First-principles data

DFT (PBEsol) gives AlB2N3 (I-4m2) (-1% (100) biaxial strain) a cell volume per atom of 7 A^3/atom.

rigid-ion Morse (force field) gives Mg2TiSiO6 (R3) a cell volume per atom of 10 A^3/atom.

r2SCAN meta-GGA gives NaTl-type LiAl a cell volume per atom of 16 A^3/atom.

DFT (PBEsol) gives BeZnSeTe (P3m1) a cell volume per atom of 22 A^3/atom.

DFT (PBE) gives B1 KBr a cell volume per atom of 38 A^3/atom. Measurements on KBr (Fm-3m) find a volume of 35.69 Å³/atom (diffraction).

DFT-LDA gives PbFCl-type PbFI a cell volume per atom of 25 A^3/atom. Experiment gives PbFI (P4/nmm) a volume of 26.33 Å³/atom (293 K, diffraction).

BLYP gives rock-salt CdTe (Fm-3m) a cell volume per atom of 30 A^3/atom. Measurements on CdTe (F-43m) find a volume of 34.01 Å³/atom (diffraction).

PET-OMAD-S (machine-learned potential) predicts that LiBSiO4 (I-4) (+1.6% (001) biaxial strain) has a cell volume per atom of 10 A^3/atom. In the lab, unstrained LiBSiO4 (I-4) shows a volume of 9.29 Å³/atom (diffraction).